First-principles data

r2SCAN+D3(BJ) gives ZrTiS6 (P-1) a calculated density of 3.505 g/cc, an average nearest-neighbour interatomic distance of 2.277 angstrom, a lattice constant a of 6.154 angstrom, a b-axis lattice constant of 6.175 angstrom, a lattice constant c of 9.551 angstrom and a mean distance d_avg of the 4 nearest atoms from the S site of 2.562 angstrom.

HSE06+BSE gives Pb6MoW3O18 (R3) a binding energy Eb of the lowest-energy direct exciton of 0.811 eV and a BSE refractive index at 589 nm of 2.454.

PBEsol predicts that B4 Ta1 W3 (Amm2, no. 38) ((100)-plane biaxial strain: +3%) has a D(E) averaged from about 0.2 eV below to about 0.2 eV above EF of 0.351 states/eV per atom, an energy difference ΔE with respect to the unstrained lattice of 34.71 meV per atom and a mean in-plane stress σ∥ (positive = tensile) of 16.68 GPa.

PBEsol predicts that Co8 Cu1 Ti1 W2 (P3m1, no. 156) has a net spin moment of 0.2 Bohr magnetons per atom.

r2SCAN+D3(BJ) gives Pt1 S6 Zr2 (C2/m, no. 12) (under an applied pressure of 6 GPa) an average volume per atom of 19 Å3/atom.

revTPSS predicts that NbAs2 (C2/m) (started as C2) has a theoretical electronic band gap of 0.0 eV. Experiment gives NbAs2 (C2/m) a band gap of 0 eV (a metal, no gap).

PBEsol predicts that Co4 Ge3 Mo4 Si1 (P-43m, no. 215) has a D(E) averaged from about 0.4 eV below to about 0.4 eV above EF of 1.190 states/eV per atom, a degree of spin polarisation around EF of 24.04 % and a maximum local spin moment of 0.681 Bohr magnetons.

HLE16 predicts that Rb3SbO4 (Imm2) has a theoretical electronic band gap of 3.7 eV.

HSE06+D3(BJ) gives C12H32N2S9 (C2, no. 5) (remark: doubtful) an orientationally averaged effective hole mass (harmonic average) of 8.260 m_e.

PBEsol predicts that C1 In1 O1 Y1 (R-3m, no. 166) has an E_form of -1.2 eV per atom.

PBEsol gives Ba2 Ca1 Ru1 Se6 (I4/m, no. 87) ((001)-plane biaxial strain: -2.4%) a D(E) averaged from about 0.2 eV below to about 0.2 eV above EF of 0.599 states/eV per atom, a maximum local spin moment of 0.000 Bohr magnetons, an energy difference ΔE with respect to the unstrained lattice of 14.29 meV per atom and a mean in-plane stress σ∥ (positive = tensile) of -3.928 GPa.

PBEsol gives Cs2 O6 Rb1 Rh1 (Fm-3m, no. 225) (remark: doubtful: the average over energy may be far from the value at the Fermi level itself, and can even change the other way) a D(E) averaged from about 0.2 eV below to about 0.2 eV above EF of 1.353 states/eV per atom.

MVS gives ZnHg3STe3 (R3m) an orientationally averaged effective hole mass (harmonic average) of 0.212 m_e.

PBEsol gives Ag2 Al1 Cu1 Sc4 (R-3m, no. 166) a D(E) averaged from about 0.2 eV below to about 0.2 eV above EF of 0.850 states/eV per atom, a GH of 35.48 GPa, an isotropic Young's modulus in the Voigt–Reuss–Hill (VRH) scheme of 94.18 GPa, an elastic constant C11 of 148.7 GPa, an elastic constant C12 of 73.40 GPa and an elastic constant C13 of 51.35 GPa.

N12 predicts that Ni6CuGe (P-6m2) (+1% uniaxial strain along [1-100]) has a net spin moment of 0.1 Bohr magnetons per atom.

AM05 gives C2 Ga1 S1 Ti4 (P-6m2, no. 187) a D(E) averaged from about 0.2 eV below to about 0.2 eV above EF of 0.290 states/eV per atom.

GW (G0W0 from r2SCAN) gives CO2-III (Cmce, no. 64) a theoretical electronic band gap of 10.8 eV.

r²SCAN predicts that Be1 Cd1 O4 Sn1 (P-42c, no. 112) has a me* of 0.28 m_e.

rVV10 gives S6 Te2 Ti1 W3 (Imm2, no. 44) a D(E) averaged from about 0.4 eV below to about 0.4 eV above EF of 0.410 states/eV per atom.

PBEsol predicts that S3 Se1 Te4 Zn8 (C2, no. 5) has an E_form of -0.6 eV per atom.

rMS-RPBEl gives Cd1 In2 O6 Si1 (R3, no. 146) (+4.5% [0001] uniaxial strain, lateral dimensions fixed) (remark: doubtful) an orientationally averaged effective hole mass (harmonic average) of 2.406 m_e.

r²SCAN predicts that TiNbRh6Pb4 (Cmmm) has a calculated density of 12.46 g/cc, an average nearest-neighbour interatomic distance of 2.761 angstrom, a lattice constant a of 6.971 angstrom, a lattice constant c of 3.129 angstrom and a mean distance d_avg of the 14 nearest atoms from the Pb site of 3.082 angstrom.

r²SCAN predicts that Mo1 P2 V1 (P6_3/mmc, no. 194) (in the MnMoP2 lattice) has a bulk modulus B0 of 207 GPa.

PBEsol predicts that Cu3Ag3Sn2Bi2 (Pm) has an E_form of 0.1 eV per atom.

SOGGA predicts that Al1 Pt1 Ru1 W1 (F-43m, no. 216) has an average volume per atom of 14 Å3/atom.

HSE06 predicts that Sr2IrCd2 (C2/m) has a theoretical electronic band gap of 0.0 eV.

r²SCAN predicts that LiSmSe2 (R-3m) has a D(E) averaged from about 0.2 eV below to about 0.2 eV above EF of 0.582 states/eV per atom, a mean Fermi velocity ⟨vF⟩ of 1.198 10⁵ m/s, a degree of spin polarisation around EF of 97.40 % and a maximum local spin moment of 5.034 Bohr magnetons.

HSE06 gives CsCl-type SrO (under an applied pressure of 5 GPa) a lattice constant a of 3.061 angstrom, a calculated density of 5.997 g/cc, an average nearest-neighbour interatomic distance of 2.651 angstrom, a shortest Sr–neighbor distance in the first coordination shell of 2.651 angstrom, a longest Sr bond length in the first coordination shell of 2.651 angstrom and a ΔV/V0 of -4.418 %. Experimentally, SrO (cubic, Fm-3m) at ambient pressure has a density of 5.05 g/cm³.

DD-r2SCANH predicts that As1 F1 O1 (P2_1/c, no. 14) has a theoretical min. direct gap of 6.598 eV.

r²SCAN gives F6 Fe1 In1 (R-3m, no. 166) (remark: not the ground state) an average volume per atom of 11 Å3/atom.

PBEsol predicts that Pb2 S1 Te1 (R3m, no. 160) ((0001)-plane biaxial strain: +0.5%) (remark: doubtful) has a me* of 0.12 m_e.

r2SCAN-L predicts that Co2PtPd (P4/mmm) (spins alternating (100) planes) has a D(E) averaged from about 0.4 eV below to about 0.4 eV above EF of 1.122 states/eV per atom and a maximum local spin moment of 1.901 Bohr magnetons.